Simulation summary

At the WC level, tetragonal Ti2NbCN2 (space group I4mm) shows an electronic density of states near the Fermi level (within about 0.2 eV) of 0.320 states/eV per atom.
At the PBEsol level, Os4Sb4TeS3 (space group P1) shows a cell volume per atom of 19.3 Å^3/atom.
In the lab, PbO2 (P42/mnm) shows a volume of 13.87 Å³/atom (diffraction). At the r²SCAN level, PbO2 (space group C2/m) shows a cell volume per atom of 14.7 Å^3/atom.
At the PBEsol level, monoclinic Cs2Li3Br5(010) (space group C2/m) (4.3 Å thick film) shows an E_vac − E_CBM of 1.84 eV.